Simulation summary

Calculations on Hf at the In position (Hf_In) (site 2 of 2) in trigonal In2GaSb3 (indium gallium antimonide) [P3m1] (on 1 of 8 sublattice sites) with LDA yield a density of states within about 0.4 eV of the Fermi level of 0.269 states/eV per atom. Measurements on bulk BAs (zincblende, F-43m) find a band gap of 1.83 eV (single crystal, UV-Vis transmission). Calculations on a 2D sheet of hexagonal boron monoarsenide [P63/mmc] (3-layer-thick film) with rev-vdW-DF2 (remark: doubtful: the gap is so narrow that the bands may be crossed or inverted) yield a computed band gap of 0.08 eV. Calculations on Nb substituting for Ti in HfTiO4 [P21] (25% Nb) with r²SCAN yield a net spin moment of the cell of 1 μB and a largest spin moment on one atom of 0.313 μB. Calculations on Ti3SiO8 [C222] with r²SCAN (remark: doubtful: it includes the strain energy of another functional's geometry) yield an energy of mixing from TiO2 and SiO2 in the I41/amd structure of 30.97 meV/atom. Calculations on neutral Co on the vanadium site (Co_V) in cubic VFeCoSi (vanadium iron cobalt silicide) [F-43m] (vs. pure elements, 32 atoms/cell) with PW91 (remark: doubtful: it includes the strain energy of another functional's geometry) yield a formation energy of 0.84 eV. Measurements on HfO2 (P21/c) find a band gap of 5.8 eV (monoclinic). With HSE03, we obtain for monoclinic hafnium(IV) oxide a computed band gap of 5.29 eV. As measured, TiS2 (P-3m1) has a band gap of 1.0 eV (film, 1 layer, ARPES). Calculations on a sheet of TiS2 [P-3m1] (2 layers) with r2SCAN+rVV10 yield a computed band gap of 0.22 eV. Calculations on the (11-20) surface of Ga2AlSbAs2 [P3m1] (4.1 Å film) with r²SCAN (remark: doubtful: it includes the strain energy of another functional's geometry) yield a surface energy of 0.51 J/m². With PBE, we obtain for a 2D sheet of CdGeBr4Cl2 (remark: doubtful) a hole mass (harmonic mean over directions) of 2.104 m_e. With PBE, we obtain for Cl at the O position (Cl_O) in rhombohedral InCu3O2 (indium copper oxide) [R-3m] (on 1 of 8 sublattice sites) (remark: doubtful: it includes the strain energy of another functional's geometry) a substitution energy of 1.02 eV. With PBE, we obtain for the (110) facet of tetragonal ScAlN2 (scandium aluminum nitride) [P4/mmm] (8.7 Å thick film) an ionization potential of 3.67 eV. With PBEsol, we obtain for triclinic intermetallic Zn2Cd3In3 [P1] a density of states within about 0.4 eV of the Fermi level of 0.344 states/eV per atom. With LDA, we obtain for C15 HfNi2 a density of states within about 0.4 eV of the Fermi level of 0.793 states/eV per atom. Experimentally, GeSe (Pnma) has a band gap of 1.26 eV (nanostructure, 4 layers, diffuse reflectance). Calculations on a 2D sheet of alpha-germanium(II) selenide (3-layer-thick film) with HSE06@PBE yield a computed band gap of 1.39 eV. With MACE-MPA-0 (machine-learned potential), we obtain for the (111) facet of cuprite (red copper oxide) (4.9 Å thick film) a surface energy of 0.76 J/m². Calculations on the (11-20) facet of rhombohedral Hf2Zr2N3 (hafnium zirconium nitride) [R3m] (8.0 Å thick film) with PBE yield a work function of 3.39 eV. Calculations on Si at the As position (Si_As) (site 2 of 3) in tetragonal In3Ga2AlAs6 (indium gallium aluminum arsenide) [P-4m2] (on 1 of 12 sublattice sites) with LDA yield a substitution energy of 1.37 eV. Calculations on a neutral Ti vacancy (site 1 of 2) in HfTi3N4 [R-3m] (32-atom cell) with PBEsol yield a density of states within about 0.4 eV of the Fermi level of 0.337 states/eV per atom. Calculations on neutral S on the vanadium site (S_V) in trigonal WVS2Se2 [P3m1] (vs. pure elements, 24 atoms/cell) with PBE+D3(BJ) yield a formation energy of 4.30 eV. With PBE, we obtain for the (110) facet of cubic boron nitride (3.8 Å thick film) an ionization potential of 6.23 eV. With PBE, we obtain for a thin (110)-oriented layer of aluminum monophosphide (thickness of about 10 Å, with substitution of the outermost P by Sb) a density of states within about 0.2 eV of the Fermi level of 0.094 states/eV per atom. Calculations on orthorhombic Na2GeS3 [Cmc21] with PBE yield a volume of 25.8 Å³ per atom. With PBE, we obtain for the (010) facet of monoclinic intermetallic TiWAl6 [C2/m] (3.8 Å thick film) a mean distance to the nearest neighbour of 2.635 Å, a distance between the film's outermost nuclei of 2.046 Å and a shortest distance between two atoms of 2.590 Å. When bulk Ni3S2 (R32) is measured, the band gap is 0 eV (a metal, no gap). With PBE, we obtain for the (0001) surface of Ni3S2 [R32] (7.1 Å film) a computed band gap of 0.00 eV.